{"compound": "zincblende zinc sulfide", "space_group": "F-43m, no. 216", "system": "+1% uniaxial strain along [111]", "experiment": "unstrained ZnS (zinc blende, F-43m): band gap = 3.7 eV", "method": "PBE", "calculated min. direct gap [eV]": 2.176}
{"compound": "orthorhombic tridymite (silica)", "space_group": "C2221, no. 20", "experiment": "SiO2 (P42/mnm): optical gap = 8.75 eV (single crystal, 290 K, optical absorption threshold)", "method": "PBEsol", "calculated min. direct gap [eV]": 5.617}
{"compound": "β-HGaO2", "experiment": "HGaO2 (α, Pnma): optical gap = 5.27 eV (direct allowed transition, sol-gel dip-coated film on quartz, UV-VIS absorption)", "method": "GW (G0W0@PBE)", "calculated min. direct gap [eV]": 5.457}
{"compound": "matlockite-type yttrium oxychloride", "system": "-1.5% biaxial strain in the (001) plane", "method": "HSE06@PBE", "calculated min. direct gap [eV]": 6.469}
{"compound": "Br1 Cl1 Cs2", "space_group": "R-3m, no. 166", "method": "HSE06@PBE", "calculated min. direct gap [eV]": 5.772}
{"compound": "alpha-LiAlO2", "space_group": "R-3m", "system": "-1% uniaxial strain along [0001]", "method": "HSE06@PBE", "calculated min. direct gap [eV]": 8.186}
{"compound": "Ge3N4 (germanium nitride)", "space_group": "I-43d, no. 220", "system": "-2.4% uniaxial strain along [110]", "method": "HSE06@PBE", "calculated min. direct gap [eV]": 3.374}
{"compound": "Ga2AlSb3", "space_group": "Imm2", "method": "PBE", "calculated min. direct gap [eV]": 0.195}
{"compound": "2H-tungsten ditelluride", "method": "HSE06", "calculated min. direct gap [eV]": 1.254}
{"compound": "SiC (silicon carbide)", "space_group": "P63mc, no. 186", "system": "+0.8% biaxial strain in the (0001) plane", "experiment": "unstrained SiC (3C, F-43m): smallest direct gap = 5.8 eV (X5v-X1c critical point transition, assigned with band calculation, reflectivity)", "method": "PBE", "calculated min. direct gap [eV]": 3.072}
{"compound": "antifluorite lithium oxide", "system": "+3.6% biaxial strain in the (110) plane", "method": "PBE", "calculated min. direct gap [eV]": 4.894}
{"compound": "SrBaZr2O6", "space_group": "Pmm2", "method": "PBEsol", "calculated min. direct gap [eV]": 3.420}
{"compound": "PbZnSSe", "space_group": "R3m", "method": "r2SCAN+SOC", "calculated min. direct gap [eV]": 1.535}
{"compound": "Al1 B1 C2 Cu2", "space_group": "P-6m2, no. 187", "method": "PBEsol", "remark": "doubtful: the gap is so narrow that the bands may be crossed or inverted", "calculated min. direct gap [eV]": 0.293}
{"compound": "Cd2 Mg1 S4 Zn1", "space_group": "P3m1, no. 156", "system": "+1.6% uniaxial strain along [11-20], other dimensions held", "method": "HSE06@PBE", "calculated min. direct gap [eV]": 2.364}
{"compound": "wurtzite GaAs", "space_group": "P63mc", "experiment": "GaAs (F-43m): band gap = 1.42 eV (300 K, bulk)", "method": "GLLB-SC", "calculated min. direct gap [eV]": 0.560}
{"compound": "LiBiO3 (lithium bismuthate)", "space_group": "R-3c, no. 167", "system": "-3% biaxial strain in the (0001) plane", "experiment": "unstrained LiBiO3 (Pccn): optical gap = 1.63 eV (diffuse reflectance)", "method": "HSE06@PBE", "calculated min. direct gap [eV]": 1.977}
{"compound": "Pt1 S4 Zr1", "space_group": "P2/m, no. 10", "system": "-3% biaxial strain in the (100) plane", "method": "GW (G0W0@PBE)", "calculated min. direct gap [eV]": 1.366}
{"compound": "Al2TaNbN4O2", "space_group": "P1", "system": "+1% biaxial strain in the (001) plane", "method": "r2SCAN", "calculated min. direct gap [eV]": 3.202}
{"compound": "Hf1 O8 Ti3", "space_group": "Cmmm, no. 65", "method": "PBE", "calculated min. direct gap [eV]": 2.145}
{"compound": "Pb3S2Se", "space_group": "Immm", "method": "HSE06@PBE", "calculated min. direct gap [eV]": 0.602}
{"compound": "KRbFBr", "space_group": "Pmmm", "system": "at 3 GPa", "method": "HSE06@PBE", "calculated min. direct gap [eV]": 6.060}
{"compound": "α-sodium disulfide", "method": "GLLB-SC", "calculated min. direct gap [eV]": 2.921}
{"compound": "C2 Si1 Zr1", "space_group": "P3m1, no. 156", "method": "PW91", "calculated min. direct gap [eV]": 0.808}
{"compound": "Mo1 O6 Se1", "space_group": "Cmmm, no. 65", "method": "r2SCAN", "calculated min. direct gap [eV]": 0.515}
{"compound": "YSc2GaN4", "space_group": "R-3m", "method": "TPSS", "calculated min. direct gap [eV]": 1.487}
{"compound": "Bi3 Ge1 Sc1 Se7", "space_group": "P3m1, no. 156", "method": "GLLB-SC", "calculated min. direct gap [eV]": 1.291}
{"compound": "Al1 B3 N4", "space_group": "P-6m2, no. 187", "method": "PBE0", "calculated min. direct gap [eV]": 4.456}
{"compound": "Hf1 O4 Sn1", "space_group": "Cmmm, no. 65", "system": "+1% biaxial strain in the (001) plane", "method": "LDA", "calculated min. direct gap [eV]": 2.344}
{"compound": "As1 Cl1 Mg2", "space_group": "R3m, no. 160", "method": "HSE06", "calculated min. direct gap [eV]": 0.680}
{"compound": "Mo2 O9 Sr3", "space_group": "R-3c, no. 167", "system": "at 3 GPa", "method": "LDA", "calculated min. direct gap [eV]": 2.747}
{"compound": "CaCu2O2", "space_group": "I41/amd", "system": "at 10 GPa", "method": "PBE", "calculated min. direct gap [eV]": 1.217}